First-principles data

γ-Mg2GeO4 / TM / average volume per atom 10 Å3/atom; vs measured: volume = 10.01 Å³/atom (diffraction)
Zr3ZnN (110) surface (Cmcm, No. 63), t_film = 9.5 Å / r2SCAN meta-GGA / surface energy per unit area 2.1 J/m^2